{"formula": "AlGa3Te2Se2", "case": "2D form", "xc": "PBE0@PBE", "calculated E_gap [eV]": 2.9}
{"formula": "1T-titanium ditelluride", "sg": "P-3m1", "xc": "PBE+D2", "calculated E_gap [eV]": 0.0, "experiment": "band gap = 0 eV (metallic, no gap)"}
{"formula": "SnSiO4(010) surface", "sg": "Cmmm", "case": "6.5 Å film", "xc": "PBE", "calculated E_gap [eV]": 1.6}
{"formula": "PbSnO2", "case": "2D form", "xc": "HSE06@PBE", "calculated E_gap [eV]": 3.3}